DFT results

At the DFT-LDA level, tetragonal CaCo₂As₂ (calcium cobalt arsenide) (space group No. 139) shows a calculated band gap of 0.00 eV.

In experiments on CsBr (Pm-3m), the band gap is 7.18 eV. At the revPBE level, CsCl-type CsBr (space group Pm-3m) shows a calculated band gap of 4.92 eV.

At the HSE06 hybrid DFT level, SnGeSTe (space group R3m) (remark: doubtful: the step to a band edge, which was taken from another method's bands, may not hold here) shows a calculated band gap of 0.25 eV.

According to HSE06 hybrid DFT, HfNb2TiO8 (space group Pmmm) has a calculated band gap of 0.00 eV.

According to DFT (PBEsol), the monoclinic SnGe₂Te₃ (010) surface (space group No. 8) (film 8.5 angstroms in thickness) has a calculated band gap of 0.49 eV.

According to DFT (PBE), the rhombohedral potassium yttrium tetrafluoride (112̄0) surface (space group No. 166) (film 10.1 angstroms in thickness) has a calculated band gap of 6.33 eV.

Experimentally, bulk LaCuOSe (P4/nmm) has a band gap of 2.8 eV (powder, diffuse reflectance absorption edge). At the DFT (PBEsol) level, the tetragonal lanthanum copper oxyselenide (100) surface (space group No. 129) (film 4.1 angstroms in thickness) shows a calculated band gap of 1.16 eV.

At the GW (G0W0 from PBE) level, Tl3VSeS3 (space group R3m) shows a calculated band gap of 2.65 eV.